Calculated properties

GGA-PBEsol run on In5N2As3 (R3m) finished: frequency of the lowest Γ-point optical mode (negative values denote imaginary frequencies) = 27.82 1/cm
GGA-PBE run on HfZrO4 (I41/a) finished: calculated largest energy gap near the Fermi level = 4.300 eV, calculated E_LUMO − E_HOMO = 4.300 eV
PBE+D3(BJ) run on GeSiO4 (010) (Cmmm), 15.3 Å slab finished: ionization potential = 7.65 eV
optB88-vdW run on Hf2Zr3CN4 (Cm), neutral N vacancy (VN) (site 2 of 4), 30-site supercell finished: average DOS within approximately ±0.4 eV of the Fermi level = 0.298 states/eV per atom
GGA-PBEsol run on AuCu3-type ScPd3, neutral Sc vacancy (VSc), 32-site supercell finished: mean radial displacement of the defect's first coordination shell (positive outward) = -0.030 angstrom, maximum displacement of a host atom from its unrelaxed position = 0.030 angstrom
GGA-PBEsol run on TaWO4 (010) (Cmmm), 7.0 Å slab finished: WF = 5.23 eV
PBE0@PBE run on AlN (F-43m), (110) surface, 7.8 Å film finished: calculated energy band gap = 4.24 eV; vs lab value: bulk AlN (zinc blende, F-43m): band gap 5.34 eV (indirect)
GGA-PBE run on Nb5CN4 (001) (I4/m), 8.8 Å slab finished: surface energy per unit area = 1.18 J/m^2
LDA run on MoW2Sn6 (C222) finished: E_f = 0.31 eV/atom
SCAN run on SrPdAuGe2 (F222) (remark: doubtful: it includes the strain energy of another functional's geometry) finished: formation energy referenced to the I4/mmm phases of SrPd2Ge2 and SrAu2Ge2 = 0.110 meV/atom
PBE+D3 run on Hg2P3Cl (C2/c) (remark: doubtful: it includes the strain energy of another functional's geometry) finished: E_f = -0.25 eV/atom
r²SCAN run on Al3In5Ga2As10 (Pm) finished: atomic volume = 25.5 A^3/atom
GGA-PBEsol run on rhombohedral B4C (R-3m), Ga dopant on a C site (GaC) (2-fold site), sublattice concentration 1/12 finished: calculated E_LUMO − E_HOMO = 0.000 eV
GGA-PBE run on SnGeO4 (P-421m), (100) surface, 9.3 Å film finished: electron affinity (EA) = 6.45 eV
GGA-PBE run on Co, (001) film, about 9 Å thick, with Cu for the outermost Co finished: average DOS within approximately ±0.2 eV of the Fermi level = 0.986 states/eV per atom, spin polarization near the Fermi level = -67.41 %, largest local magnetic moment (spin contribution) = 1.636 μB
rev-vdW-DF2 run on CuSnO2 (P4mm) finished: atomic volume = 15.5 A^3/atom
r2SCAN+rVV10 run on SnPtSe4 (P2/m), Bi substituting for Se (next to 1 Pt and 2 Sn), 1 in 16 finished: average DOS within approximately ±0.4 eV of the Fermi level = 0.226 states/eV per atom
GGA-PBE run on TaGeSi (010) (Fdd2), 8.7 Å slab finished: WF = 4.54 eV
GGA-PBE run on TaNb2Co8Ni (Pmm2), Mn dopant on a Co site (MnCo) (site 4 of 8), doped with 6.25% manganese (remark: doubtful) finished: total spin moment ms of the cell = 7.108 μB
HSEsol run on beta-ZrNCl, 2D slab, N = 2 layers finished: calculated Eg (direct) = 3.209 eV; vs lab value: bulk ZrNCl (R-3m): smallest direct gap 3.4 eV (at an unstated temperature, by optical absorption)
HSE06@PBE run on SrCa2F6 (110) (Immm), 13.0 Å slab finished: calculated energy band gap = 8.52 eV
r²SCAN run on NaBaSrO6Cl (F-43m) (remark: doubtful: it includes the strain energy of another functional's geometry) finished: E_f = -1.38 eV/atom
GGA-PBE run on ScGaF6 (R-3) finished: atomic volume = 14.6 A^3/atom
MACE-MPA-0+D3(BJ) (machine-learned potential) run on WSSe (P-3m1) finished: E_f = -0.76 eV/atom
GGA-PBE run on TaNbMo2P4 (Amm2), Pb dopant on a Mo site (PbMo) (site 1 of 2), sublattice concentration 1/6 (remark: doubtful: it relaxed to a cell whose proportions differ from the given one's by over 8%) finished: average DOS within approximately ±0.4 eV of the Fermi level = 0.454 states/eV per atom
r²SCAN run on Ga2PSb (11-20) (P3m1), 4.1 Å slab finished: ionization potential = 5.54 eV
PBE+rVV10L run on scheelite-type ZrGeO4 (001), 10.5 Å slab finished: electron affinity (EA) = 3.69 eV
GGA-PBEsol run on Ga2AlAs3 (100) (Imm2), 4.0 Å slab finished: average nearest-neighbor distance = 2.407 angstrom, film thickness measured between the outermost atomic centers = 2.535 angstrom, closest atom–atom distance = 2.407 angstrom
GGA-PBE run on In2Ga3AlN6 (P3m1), neutral In vacancy (VIn) (site 1 of 2), relative to the pure elements, supercell of 36 atoms finished: formation enthalpy = 5.42 eV
SevenNet-0 (machine-learned potential) run on Zr2CN (R-3m) finished: atomic volume = 12.7 A^3/atom
LDA run on InTe (P-6m2), 2D slab, N = 2 layers (remark: doubtful) finished: electron affinity (EA) = 4.09 eV
GGA-PBE run on SnGeSe2 (Pmc21), sheet, 3 layers (remark: doubtful) finished: ionization potential = 3.79 eV